DFT results

crystal  space group  case  theory  remark  result  observed
ordered CdS0.25Se0.25Te0.5  Pm, monoclinic  at p = 2 GPa  GLLB-SC  -  effective mass of electrons 0.10 m_e  -
ordered VW0.5Mo0.5Te4  P-6m2, hexagonal  -  PBE  -  net magnetic moment μ 0.15 μB per atom  -
Pt4Mn3Al  Im-3m  on the lattice of Ni4Mn3Al  r2SCAN  -  net magnetic moment μ 1.64 μB per atom  -
WSeTe  -  isolated sheet, under an in-plane biaxial strain of +4.5%  PBE  without LO-TO splitting  highest phonon wavenumber at q = 0 (without LO–TO splitting) 259 cm⁻¹  -
hcp Mg  P6_3/mmc, hexagonal  (11-20) biaxial strain, ε_∥ = -2.4%, ε_⊥ = 0  PET-OMAD-S (machine-learned potential)  -  strain energy 7.169 meV atom⁻¹; average in-plane stress (tensile positive) -2.258 GPa  -
FePtPdNi  P2/m, monoclinic  [100] axis strained uniaxially by +1.5%  LDA  -  D(E) averaged from about 0.2 eV below to about 0.2 eV above E_F 1.136 states/eV per atom; Fermi velocity averaged over the Fermi surface 2.892 10⁵ m/s; spin polarization near E_F -58.49 %; maximum atom-resolved spin moment 2.900 Bohr magnetons  -
RuSi2  Fm-3m, cubic  -  PBEsol  -  V/N 14.8 A^3/atom  -
InTlSe2  I4/mcm  -  LDA  -  V/N 24.7 A^3/atom  volume = 27.77 Å³/atom (diffraction)
PbSiO3  Pm-3m, cubic  -  r2SCAN  -  ν_H 0.252; isotropic aggregate V_P 6.746 km s⁻¹; isotropic aggregate V_S 3.887 km s⁻¹; θ_D^el 594.4 K  -
ordered In0.75Ga0.25Te  I422, tetragonal  biaxial ε_∥ = +0.75%, (001) plane  PBEsol  -  V/N 29.8 A^3/atom  -
SrAl2ZrO6  P4/mmm, tetragonal  -  GW (G0W0 from PBE)  -  computed band gap 3.14 eV  -
Ge5Si3  P3m1  -1.2% biaxial strain in the (0001) plane  PET-OMat-S (machine-learned potential)  -  V/N 22.0 A^3/atom  -
Cd3SSe2  Cm, monoclinic  -  PBE  -  formation energy -0.62 eV per atom  -
Ru2PtNiGe4  Pm, monoclinic  [100] axis strained uniaxially by -2%  PBEsol  -  maximum first-shell Pt–neighbour separation r_max 3.243 angstrom; mean strain normal to the load axis 0.909 %  -
Fe2Ge  P6_3/mmc, hexagonal  -  MACE-MPA-0 (machine-learned potential)  -  V/N 12.3 A^3/atom  -
Fe2Pd  P-3m1  -  LDA (VWN)  -  D(E) averaged from about 0.2 eV below to about 0.2 eV above E_F 1.160 states/eV per atom; Fermi velocity averaged over the Fermi surface 2.577 10⁵ m/s; spin polarization near E_F -71.70 %; maximum atom-resolved spin moment 2.664 Bohr magnetons  -